Calculations on Li₁₁Sm₂Rh₃ (P4/mmm, tetragonal) with DFT-r2SCAN (remark: 4f moments left out) yield a net moment of 0.00 μB/atom.
Calculations on SbSeI (I4₁md, tetragonal) with DFT-r2SCAN yield an energy of formation of -0.33 eV/atom. As measured, SbSeI (Pnma) has a formation enthalpy of -22.3 kcal/mol (vapour pressure measurement).
Calculations on CaC2-type BaO₂ (no spin) with DFT-r2SCAN yield a density of 5.65 g/cm³ and a cohesive energy of 4.66 eV/atom. When BaO2 (tetragonal, I4/mmm) is measured, the density is 5.43 g/cm³.
With DFT-r2SCAN, we obtain for ScNbFeSi₂ (C2/m, monoclinic) a net moment of 0.00 μB/atom.
With DFT-HSE06, we obtain for skutterudite RhAs₃ a calculated least direct gap of 0.05 eV.
With DFT-r2SCAN, we obtain for the BaAl₂O₄(100) surface (Ama2, orthorhombic) a semilocal ionisation energy of 5.89 eV and a semilocal electron affinity of 1.22 eV.
With DFT-HSE06, we obtain for CuBeAlSe₃ (C222, orthorhombic) (no spin) a volume of 20.2 Å³/atom.
Calculations on HfVF₆ (Fm3̄m, cubic) with DFT-r2SCAN yield a largest atomic moment of 2.25 μB, a magnetisation of 0.00 T and a lead of parallel spins over the best other order of -4 meV per magnetic atom.
Calculations on CaO₂ (I4/mmm, tetragonal) with DFT-r2SCAN (remark: the crystal is unstable) yield an energy to give off O2 of -0.39 eV per molecule.
Calculations on TaO2 (P21/c) (compare: mixture) with RPBE yield a band gap in RPBE of 0.05 eV. When TaO2 (P42/mnm) is measured, the band gap is 0.3 eV (film, spectroscopic ellipsometry).
Calculations on Na₃AlP₂ (Ibam, orthorhombic) with DFT-HSE06 yield a calculated least direct gap of 2.36 eV.
With DFT-PBE, we obtain for K4LiTlSn3 (Cc) a calculated least direct gap of 0.46 eV.
With DFT-r2SCAN, we obtain for Ba₃CuMnSbO₉ (Cmc2₁, orthorhombic) an energy of formation of -2.20 eV/atom.
With DFT-r2SCAN, we obtain for Tc4N3 (I4/mmm) an energy of formation of 0.20 eV/atom.
With evGW0, we obtain for NaInS₂ (R3̄m, rhombohedral) a calculated band gap of 3.42 eV. Experiment gives NaInS2 (R-3m) a band gap of 2.3 eV.
With r²SCAN+rVV10, we obtain for KYCd₂Te₄ (P3̄m1, trigonal) a density of 5.12 g/cm³, an energy above competing phases of 35 meV/atom and a cohesive energy of 3.30 eV/atom.
With r²SCAN with independent particles and HSE06's gap, where absorption reaches 1 per μm, we obtain for K₂PbNi₂(CN)₄ (Fmm2, orthorhombic) (gap: HSE06, wavelength: 589, thickness: 500) (remark: by direct transitions alone, 0.24 eV above the indirect gap) a photon energy at which absorption reaches 1 per μm of 0.92 eV.
With r²SCAN+rVV10, we obtain for Rb₄RaU₃O₁₂ (Amm2, orthorhombic) (no spin) a shear modulus of 28.1 GPa and a Young's modulus of 74.5 GPa.
With DFT-r2SCAN, we obtain for Ca₃MnN₃H (P6₃/m, hexagonal) a calculated band gap of 0.56 eV.
With r²SCAN+U, we obtain for LiCo2F5 (I41/amd) an energy of formation of -2.48 eV/atom.
Calculations on BaP₂N₄ (P6₃22, hexagonal) with DFT-r2SCAN yield an electronic permittivity by r2SCAN of 4.37.
Calculations on NaOH·2H₂O (Cm, monoclinic) with r²SCAN+rVV10 yield a density of 1.52 g/cm³, an energy above competing phases of 27 meV/atom and a cohesive energy of 3.57 eV/atom.
Calculations on WMo₂Si₆ (I4/mmm, tetragonal) with DFT-r2SCAN yield a calculated band gap of 0.00 eV.
With DFT-r2SCAN, we obtain for UIr (I213) a calculated band gap of 0.00 eV. Experiment gives UIr (P21/c) a band gap of 0 eV (a metal, no gap).
With a test of r²SCAN+U+rVV10's magnetic order (no splitting calculated), we obtain for MnCrCl₄ (Fdd2, orthorhombic) a mean altermagnetic splitting in HSE06 of 0.000 eV.
Calculations on CaPtPb (Pnma, orthorhombic) with DFT-r2SCAN yield a volume of 23.6 Å³/atom.
Calculations on Cs3TlF6 (Fm-3m) with DFT-r2SCAN yield a density of 4.94 g/cm³, an energy above competing phases of 28 meV/atom and a cohesive energy of 3.56 eV/atom.
With DFT-PBE, we obtain for Hf2Al3C4 (P63/mmc) a shear modulus of 154.8 GPa and a Young's modulus of 367 GPa.
Calculations on CsAs₂F₇ (P2/c, monoclinic) with DFT-PBEsol yield a volume of 19.9 Å³/atom.
With r²SCAN+U, we obtain for MnFeF6 (C2) a density of 3.70 g/cm³ and an energy above competing phases of 9 meV/atom.
Calculations on Ti₂CrAl₅ (I4/mmm, tetragonal) with DFT-PBE yield a shear modulus of 78.9 GPa and a Young's modulus of 190 GPa.
Calculations on Li₅(CN₂)N (P3m1, trigonal) (no spin) with DFT-r2SCAN yield a volume of 9.6 Å³/atom.